Calculated properties

HSE06+D3(BJ) run on Y₂I₃ (C2/m), Ti_Y center (9-fold site), substitution level 1/12 finished: substitution energy = 1.6 eV
r2SCAN+D3(BJ) run on Mg₃Sn₅O₈ (Pm), neutral Sn_Mg center (site 2 of 3), supercell of 32 atoms finished: average outward breathing displacement of the defect's nearest neighbours = -0.031 angstrom, largest displacement magnitude among host-lattice atoms = 0.705 angstrom
N12 run on CaRhN (P4/mmm), (110) surface, 12.6 Å film (remark: doubtful) finished: work function φ = 3.2 eV
r2SCAN meta-GGA run on Ca₂BiPO₆ (Cmc2₁) finished: formation energy per atom = -2.7 eV atom⁻¹
vdW-DF-cx run on BiFeO₃ (R3̄) finished: highest spin magnetic moment among all atomic sites = 3.754 Bohr magnetons; vs measured: BiFeO3 (rhombohedrally distorted perovskite, R3c): ordered moment = 4.11 μB (single crystal, for Fe)
SG4 run on Ta₂Nb₄As₃P₃ (C2), Ge_P center (next to 3 Nb and 3 Ta), substitution level 1/9 (remark: doubtful: it includes the strain energy of another functional's geometry) finished: substitution energy = 1.7 eV
BEEF-vdW run on ScPdSi (P31m), neutral Pd vacancy, 27-atom cell finished: D(E) averaged from about 0.4 eV below to about 0.4 eV above EF = 0.564 states/eV per atom
DFT-LDA run on Sr4YSe5 (I4/m), Te substituting for Se (next to 4 Sr and 2 Y), 1 in 15 (remark: doubtful: it includes the strain energy of another functional's geometry) finished: substitution energy = 0.9 eV
rev-vdW-DF2 run on InSiS₃ (C2/m) (remark: doubtful) finished: hole effective mass (harmonic mean over directions) = 1.179 mₑ
r2SCAN meta-GGA run on MgTl₂SnS₄ (I4̄2m), Bi_Sn center, substitution level 1/4 finished: total spin magnetic moment of the cell = 1 Bohr magnetons, highest spin magnetic moment among all atomic sites = 0.176 Bohr magnetons
r2SCAN+D3(BJ) run on BaSnNb₂O₈ (P1̄), neutral V_Nb center, 36-atom supercell, elemental reference states (remark: doubtful: it includes the strain energy of another functional's geometry) finished: formation energy = 13.4 eV
HSE06 hybrid DFT run on SrCaTe₄ (P4/nbm) finished: V/N = 33 Å3/atom
r2SCAN meta-GGA run on TiGeO₄ (Cmmm), neutral Hᵢ center, supercell of 24 atoms (remark: doubtful) finished: total spin magnetic moment of the cell = 0.969 Bohr magnetons, highest spin magnetic moment among all atomic sites = 0.324 Bohr magnetons
MGGAC run on Pd₂AsTe (P6̄m2), (112̄0) surface, film 7.9 angstroms in thickness finished: work function φ = 5.1 eV
r2SCAN+rVV10 run on BiI (P1̄), neutral V_I center (site 3 of 4), supercell of 32 atoms finished: calculated largest energy gap near the Fermi level = 0.443 eV, calculated gap between the highest occupied and lowest unoccupied levels = 0.443 eV; vs measured: BiI (C2/m): band gap = 0.17 eV (roughly, a direct gap, at 80 K, by angle-resolved photoemission, on a single crystal)
r2SCAN meta-GGA run on ZnInAsTe (R3m), (112̄0) surface, film 10.7 angstroms in thickness finished: electron affinity (EA) = 4.1 eV
r2SCAN meta-GGA run on WPd5Cu4 (P4/mmm), neutral Cu vacancy (site 2 of 2), 40-atom cell, from the pure elements finished: formation energy = 1.3 eV
DFT (PBEsol) run on Pd₇InGe₂ (Fmmm), Sb_Ge center, substitution level 1/6 finished: substitution energy = 0.6 eV
HSE06+D3(BJ) run on NbSn₂Te₂S₂Se₂ (Cm) (remark: doubtful: it includes the strain energy of another functional's geometry) finished: formation energy per atom = -0.5 eV atom⁻¹
HSE06 hybrid DFT run on Al₂AsSb (R3̄m), (010) surface, film 9.5 angstroms in thickness (remark: doubtful: it includes the strain energy of another functional's geometry) finished: E_surf = 0.7 J/m²
vdW-DF-cx run on Cu2FeSiSe4 (Fmm2), neutral Se vacancy (site 1 of 2), 32-atom cell finished: calculated gap between the highest occupied and lowest unoccupied levels = 0.000 eV
r2SCAN+rVV10 run on Al₆C₃N₂ (R3̄m), Pt_Al center (next to 1 C and 3 N), substitution level 1/24 finished: substitution energy = 5.9 eV
r2SCAN+D3(BJ) run on Al₃GaSe₂S₂ (Cm) finished: hole effective mass (harmonic mean over directions) = 0.497 mₑ
PET-OMat-S (machine-learned potential) run on FeIr₂ (C2/c), neutral V_Ir center (next to 4 Fe and 8 Ir), 48-atom cell, Fe-rich growth conditions finished: formation energy = 1.7 eV